Computed values

crystal & symmetry & case & theory & result & measured \\
\hline
WMo2O8 & P-3m1 & - & LAK & computed band gap 0.00 eV & - \\
TiWInC & P6₃mc, #186 & - & r2SCAN+rVV10 & volume 14.5 Å³/atom & - \\
C6H10F6N2Si & P2/c & at 4 GPa & r2SCAN+D3(BJ) & mean electron mass 1.74 m_e & - \\
Li₂Ge₂Te₃ & C2/m, #12 & - & LDA & median energy of the optical transitions 1.973 eV & - \\
NaCuMnTeSe & P3m1, #156 & - & HSE06 & largest spin moment on one atom 4.427 μB & - \\
Lu₄SbSe₃ & I4/mmm, #139 & - & r2SCAN & elastic constant C33 209.1 GPa; elastic constant C44 21.20 GPa; Poisson's ratio (Hill average) 0.295; longitudinal speed of sound in a polycrystal 3.842 km/s; transverse speed of sound in a polycrystal 2.073 km/s; elastic Debye temperature 240.0 K & - \\
C₈H₅ClN₄ & P1̄, #2 & - & r2SCAN+D3(BJ) & volume 11.0 Å³/atom & volume = 11.48 Å³/atom (187 K, diffraction) \\
GaScB₂N₄ & I4̄m2, #119 & - & HSE06 & density 3.842 g/cm³; mean distance to the nearest neighbour 1.490 Å; lattice constant a 5.053 Å; lattice constant c 6.509 Å; mean distance from the B site to its 6 nearest neighbours 2.145 Å & - \\
Cs₂AgCoCl₆ & P3̄m1, #164 & cell parameters taken from Rb₂AgCoCl₆ & PBEsol & shear modulus (Hill average) 6.29 GPa; Young's modulus (Hill average) 16.40 GPa; elastic constant C11 37.05 GPa; elastic constant C12 12.26 GPa; elastic constant C13 0.04 GPa & - \\
CsCl-type YSb & - & - & HSE06 & energy of formation -0.96 eV/atom & YSb (Fm-3m): formation enthalpy = -249.3 kJ/mol (powder, high-temperature direct synthesis calorimetry) \\
Au₂GeSe₃ & Imm2, #44 & - & PET-OMat-S (machine-learned potential) & bulk modulus 54 GPa & - \\
InAlGe₂O₇ & C2/m, #12 & - & PBEsol & mean electron mass 0.30 m_e & - \\